Simulation summary

Q: What does BLYP give for beta-gallium(III) selenide?
A: The calculated minimum direct energy gap is 0.82 eV.
In the lab, it shows a band gap of 1.98 eV (β, 300 K, electrical).

Q: What does HSE06+D3 give for orthorhombic SiS2 [Ibam]?
A: The volume is 23.2 Å3/atom.
Experimentally, SiS2 (Ibam) has a volume of 24.96 Å³/atom (diffraction).

Q: What does r2SCAN+D3 give for Hg3Se2Br2 [C2/m]?
A: The calculated minimum direct energy gap is 1.89 eV.
Measurements on it find a band gap of 2.22 eV (direct).

Q: What does PBE+D3 give for KIO4 (potassium periodate) [I41/a]?
A: The electronic dielectric constant is 2.78.

Q: What does r2SCAN+D4 give for calcite-type cobalt carbonate?
A: The volume is 9.2 Å3/atom.
Measurements on it find a volume of 9.37 Å³/atom (diffraction).

Q: What does revPBE+D3 give for TiAg2Cs2S4 [P42/mcm]?
A: The a is 5.970 Å and the unit-cell edge length c is 13.654 Å.
Experimentally, it has a = 6.024, c = 13.566 Å (153 K, X-ray diffraction).

Task: estimate the HSE06, corrected for spin-orbit coupling result for TlBiS2 (thallium bismuth sulfide) [R-3m].
Answer: formation energy from the elements -0.29 eV/atom

Task: estimate the PBE0 result for monoclinic zinc tungstate.
Answer: C33 298 GPa, C44 63.7 GPa and C66 17.5 GPa

Task: estimate the PBE0 result for CdSb [Pbca] (on the r2SCAN+rVV10 structure).
Answer: calculated minimum direct energy gap 1.31 eV

Q: What does vdW-DF3-opt2 give for full-Heusler VRu2Si (remark: in its own antiferromagnetic order)?
A: The net spin moment is 0.00 Bohr magnetons per atom.

Task: estimate the r2SCAN0 result for InBr3 (indium(III) bromide) [C2/m].
Answer: formation energy from the elements -1.09 eV/atom
When it is measured, the formation enthalpy is -428.8 kJ/mol (at 298 K).

Q: What does rev-vdW-DF2 give for bcc Fe [Im-3m]?
A: The C33 is 301 GPa, the C44 is 113 GPa and the C66 is 113 GPa.
Measurements on it find a C44 of 116 GPa (α (ferrite), single crystal).

Task: estimate the HLE17 result for wurtz-stannite CdLi2GeS4 (on the r2SCAN structure).
Answer: calculated minimum direct energy gap 3.05 eV
When CdLi2GeS4 (Pmn21) is measured, the band gap is 3.05 eV (powder, diffuse reflectance).

Q: What does r2SCANh give for InCsTe2 [C2/c]?
A: The volume is 44.2 Å3/atom.
As measured, InCsTe2 (C2/c) has a volume of 42.56 Å³/atom (293 K, diffraction).

Q: What does BEEF-vdW give for Na2IrO3 (sodium iridate) [C2/m]?
A: The a is 5.550 Å, the b is 9.596 Å, the unit-cell edge length c is 5.656 Å and the angle between the a and c axes is 109.52 degrees.
As measured, it has a = 5.427, b = 9.395, c = 5.614 Å (monoclinic honeycomb, single crystal, x-ray diffraction, on the paper's own axes).

Q: What does vdW-DF2 give for wolframite-type iron tungstate?
A: The Fe spin moment is 3.33 Bohr magnetons.
In experiments on FeWO4 (P2/c), the ordered moment is 4.75 μB (for Fe, at 30 K, by neutron diffraction, on a powder).

Task: estimate the PBE+D3 result for RbClO3 [R3m] (remark: the highest polar mode's).
Answer: TO phonon frequency at Γ 901 cm^-1

Task: estimate the HSE06 result for CuBa2TeO6 [C2/m] (on the r2SCAN structure).
Answer: calculated energy gap 3.50 eV

Q: What does OFR2 give for alpha-hafnium?
A: The C33 is 208 GPa, the C44 is 57.8 GPa and the C66 is 60.6 GPa.
When Hf (P63/mmc) is measured, the C33 is 196.9 GPa (single crystal, 298 K), the C44 is 55.7 GPa and the C66 is 52 GPa (single crystal, 298 K).

Q: What does r2SCAN+U, harmonic give for wolframite nickel tungstate (remark: with Born charges and ε∞ in PBEsol+U)?
A: The ω_max(Γ) with LO-TO splitting is 898 cm^-1.

Q: What does PBE give for SrFe2As2 (Sr-122) [I4/mmm]?
A: The a is 3.944 Å and the unit-cell edge length c is 12.179 Å.
Experiment gives SrFe2As2 (I4/mmm) a = 3.92, c = 12.4 Å (tetragonal, 300 K).

Task: estimate the LDA result for wolframite-type magnesium tungstate (remark: the highest of several in any direction).
Answer: Γ-point LO phonon wavenumber 920 cm^-1

Q: What does RPBE give for EuLi2GeS4 [I-42m]?
A: The formation energy from the elements is -1.18 eV/atom.

Task: estimate the HSEsol result for In2SrAs2 [P63/mmc].
Answer: bulk modulus K 54 GPa